First-principles data

At the DFT-PBEsol level, AgAlS₂ (silver thioaluminate) (space group P3m1, trigonal) (+1.5% shear strain between [1-100] and [0001]) (remark: doubtful) shows a m_e* of 0.37 m_0.
At the DFT-PBEsol level, Sc₂Ca₃O₆ (space group I4/mmm, tetragonal) shows a hole effective mass (harmonic mean over directions) of 1.210 m_0.
According to DFT-PBEsol, Ag₃Pt₄Ir (space group P3m1, trigonal) (+1% biaxial strain in the (0001) plane) (remark: doubtful) has a net magnetization of 0.03 μB/atom.
At the DFT-PBEsol level, Ni₃Pt₄CoSi₄ (space group Pm, monoclinic) shows a volume per atom of 12.5 A^3/atom.
At the DFT-PBEsol level, MnCuNaSe₂ (space group Cm, monoclinic) (-0.8% biaxial strain in the (001) plane) shows a volume per atom of 19.8 A^3/atom.
According to DFT (LDA), CdCN2 (space group R-3m) (remark: doubtful) has a m_e* of 0.65 m_0.
According to DFT-HSE06, Cu3Au-type Pt₃V has a formation energy per atom of -0.70 eV per atom. Measurements on Pt3V (I4/mmm) find a formation enthalpy of -110 kJ/mol, or -0.284 eV/atom (direct synthesis calorimetry at 1473 K).
According to PET-MAD-S 1.6 (machine-learned potential), BiYSr₂O₂Te₃ (space group Cm, monoclinic) (+2.4% biaxial strain in the (001) plane, other dimensions held) has an energy relative to the unstrained structure of 7.237 meV/atom and a mean biaxial stress (tension positive) of 1.620 GPa.
At the PBEsol+SOC level, WNiCoCu (space group F-43m) (on the lattice of WRhCoCu) (remark: doubtful) shows a DOS within ~0.2 eV of E_F of 0.959 states/eV per atom and a highest spin moment of any atom of 0.757 Bohr magnetons.
According to DFT-PBEsol, AlCoGe (space group Pnma, orthorhombic) has a volume per atom of 14.1 A^3/atom.
According to TPSSh, K₂ZrF₆ (dipotassium hexafluorozirconate) (space group P6̄2m, hexagonal) has a volume per atom of 14.2 A^3/atom. When K2ZrF6 (Cmcm) is measured, the volume is 14.46 Å³/atom (diffraction).
At the PET-OMat-S (machine-learned potential) level, CuNa₂F₄ (space group P2₁/c, monoclinic) (+1.2% biaxial strain in the (010) plane) shows a volume per atom of 13.0 A^3/atom. When unstrained CuNa2F4 (P21/c) is measured, the volume is 12.26 Å³/atom (diffraction).
According to DFT-HSE06, TiGe₂ (titanium digermanide) (space group I4/mmm, tetragonal) (on the lattice of WGe2) has a DOS within ~0.2 eV of E_F of 0.643 states/eV per atom and a mean Fermi speed of 5.830 10⁵ m/s.
At the PET-OMat-S (machine-learned potential) level, AuGeSb (space group F4̄3m, cubic) shows a bulk modulus B_0 of 84 GPa.
According to DFT-r2SCAN, Bi₂NiSc (space group P4/nmm, tetragonal) has a unit-cell parameter a of 4.458 Å, a c lattice constant of 8.984 Å, a mass per unit volume of 9.701 g/cc, an average nearest-neighbor distance ⟨d_NN⟩ of 2.847 Å, a shortest Ni nearest-neighbour distance of 2.629 Å and a longest Ni–X distance (X = first-shell neighbor) of 3.153 Å.
According to DFT-HSE06, AgMg₂F₅ (space group Cmcm, orthorhombic) (+2% biaxial strain in the (001) plane, other dimensions held) has an average nearest-neighbor distance ⟨d_NN⟩ of 2.067 Å, a shortest Ag nearest-neighbour distance of 2.456 Å and a longest Ag–X distance (X = first-shell neighbor) of 2.460 Å.
According to DFT-r2SCAN, CdAu₂SiS₃Te (space group Cm, monoclinic) has a volume per atom of 24.1 A^3/atom.
According to DFT-PBEsol, Cu₃Pt₄W (space group I4/mmm, tetragonal) has a lowest ω_opt(Γ) (< 0 if imaginary) of 74.41 cm⁻¹.
According to LAK, Ru₂TiTa (space group P4/mmm, tetragonal) has a DOS within ~0.2 eV of E_F of 0.830 states/eV per atom and a mean Fermi speed of 3.437 10⁵ m/s.
According to optPBE-vdW, SnNb (space group Pm3̄m, cubic) has a DOS within ~0.2 eV of E_F of 0.923 states/eV per atom, a mean Fermi speed of 4.478 10⁵ m/s and an energy difference ΔE with respect to the I4/mmm phase of 178.6 meV/atom.
According to MACE-MPA-0 (machine-learned potential), Co3Pd (space group Imm2) has a lowest ω_opt(Γ) (< 0 if imaginary) of 100.5 cm⁻¹.
At the DFT-r2SCAN level, O3-ScNaO₂ (space group R3̄m, rhombohedral) (+2.25% shear strain between [0001] and [1-100]) shows a calculated VBM–CBM gap of 4.53 eV.
At the r2SCAN+D3(BJ) level, CaCuOSe (space group P4/nmm) shows a DOS within ~0.2 eV of E_F of 0.870 states/eV per atom.
At the HSEsol level, an atomically thin sheet of ordered W₀.₅Mo₀.₅S₂ shows a conduction band minimum below the vacuum level of 4.11 eV.
At the DFT-PBEsol level, ordered BaSi₀.₂₅Ge₀.₇₅ (space group Cm, monoclinic) shows a DOS within ~0.2 eV of E_F of 0.354 states/eV per atom.
At the rSCAN level, Ga₅CoLu (space group P4/mmm, tetragonal) shows a DOS within ~0.2 eV of E_F of 0.253 states/eV per atom.
According to DFT-r2SCAN, Pd₃MoSi₅ (space group P3m1, trigonal) has a bulk modulus B_0 of 143 GPa.
According to r2SCAN+D3(BJ), C₁₇H₁₀N₅O₈Se₄ (space group P1̄, triclinic) has a formation energy per atom of -0.10 eV per atom.
According to MS2, Sc2AlBN4 (space group Pm) has a calculated VBM–CBM gap of 2.39 eV.
According to DFT-r2SCAN, Ti₂WVC₄ (space group R3̄m, rhombohedral) has a unit-cell parameter a of 3.027 Å, a c lattice constant of 29.88 Å, a mass per unit volume of 7.951 g/cc and an average nearest-neighbor distance ⟨d_NN⟩ of 2.138 Å.
At the DFT-r2SCAN level, Al₂La₄O (space group I4/mmm, tetragonal) (+2.4% shear strain between [110] and [001]) shows an average nearest-neighbor distance ⟨d_NN⟩ of 2.808 Å, a shortest Al nearest-neighbour distance of 3.194 Å and a longest Al–X distance (X = first-shell neighbor) of 3.563 Å.
At the DFT-r2SCAN level, Hf₃WO₈ (space group Immm, orthorhombic) shows a mass per unit volume of 9.635 g/cc, an average nearest-neighbor distance ⟨d_NN⟩ of 2.041 Å, a unit-cell parameter a of 6.334 Å, a lattice constant b of 6.751 Å, a c lattice constant of 6.830 Å and a mean Hf-site bond distance (CN = 6) of 2.078 Å.